NbW8 (5-4-13) [R-3]
functional: r2SCAN
E_vac − E_F: 4.21 eV

Zn8PtSc15O32 [C2/m]
functional: HSE06
remark: the magnetic order is undecided
magnetic moment: 0.02 μB per atom

Hf3ZrN4 [P63/mmc], (10-10) surface
functional: PBEsol
specific surface energy: 2.13 J/m2

LiGaO2 [Pna21]
functional: HSE06
calculated bandgap energy: 5.09 eV
measured: band gap 5.6 eV (orthorhombic)

V32C15O [C2], spin-restricted
functional: r2SCAN
cell volume per atom: 10.8 Å^3/atom

zinc-blende cobalt mononitride, spin-restricted
functional: r2SCAN
D_calc: 6.47 g/cm³
cohesive energy E_c: 4.62 eV atom⁻¹
density of states at the Fermi level: 0.704 per eV per atom

SrAuGa6 [P4/mmm]
functional: r2SCAN
K_0: 67 GPa

MgZn2Se3 [Cc]
functional: DD-RSH-CAM with spin-orbit coupling
calculated DD-RSH-CAM minimum direct gap minus fundamental gap: 0.00 eV

WMn2B4 [Immm]
functional: r2SCAN
formation enthalpy: -0.39 eV atom⁻¹

PrCuGe2 [Cmcm]
functional: r2SCAN+rVV10
modulus of elasticity in shear: 49 GPa
Young's modulus (Y): 126 GPa

Zr3NbC4 [R-3m], single mercury impurity atom
functional: PBEsol
Hg solution energy E_sol: 4.40 eV
solution enthalpy ΔH_sol of Hg at the solid solubility limit: 4.40 eV
Hg-induced volume change per dopant atom: 18.6 Å3

HoRuGa3 [Pm-3m]
functional: r2SCAN+rVV10
cell volume per atom: 16.9 Å^3/atom

silver niobate [C2/m]
functional: HSE06
calculated bandgap energy: 3.06 eV
measured: AgNbO3 (Pbcm): band gap 2.8 eV (polycrystal, UV-vis absorption)

In2HfF6 [P-3m1]
functional: r2SCAN+rVV10, harmonic
r2SCAN-calculated lowest optical vibrational frequency at Γ (minus sign for imaginary modes): -23 cm^-1
maximum Γ-point phonon frequency ω_max (r²SCAN, no non-analytic term correction): 626 cm^-1
lowest cell-doubling phonon frequency (r2SCAN, negative if imaginary): -23 cm^-1
wavenumber of the largest imaginary mode at the r²SCAN level (written as negative, 0 if absent): -23 cm^-1
highest lattice vibrational frequency from the r2SCAN meta-GGA: 632 cm^-1

MgZnSn2O6 [R3]
functional: r2SCAN
r2SCAN full-QHA average linear CTE at 300 K: 8.3 ×10⁻⁶ K⁻¹
proportion of the positive part of the thermal expansion coefficient α at 300 K cancelled by phonons with Grüneisen parameter γ < 0, from the r2SCAN functional: 0.00 %

Pd7Au4Cd [P-1]
functional: RPBE
remark: on (001)
EDL capacitance calculated with the RPBE functional: 13.8 μF/cm²
potential of zero charge (RPBE): 0.38 V

Zr3N2 (105) [Immm]
functional: r2SCAN+rVV10
E_vac − E_F: 2.94 eV

AlNbBr8 [Cmcm]
functional: evGW0 from r2SCAN
lowest direct quasiparticle bandgap at the evGW₀ level: 3.89 eV

ScCrTeO6 [P-31c]
functional: r2SCAN+U
calculated bandgap energy: 2.76 eV

chalcopyrite MgGeSb2 (101)
functional: r2SCAN+rVV10
specific surface energy: 0.65 J/m2

Ti5Bi (100) [P21/m]
functional: r2SCAN+rVV10
specific surface energy: 1.34 J/m2

CoNiGa2 [Fm-3m], (110) surface
functional: r2SCAN
E_vac − E_F: 4.80 eV

LuSb15Br48 (110) [Cm]
functional: r2SCAN+rVV10
specific surface energy: 0.17 J/m2

Bi11Sc12NbO48 [C2]
functional: r2SCANh
magnetic moment: 0.00 μB per atom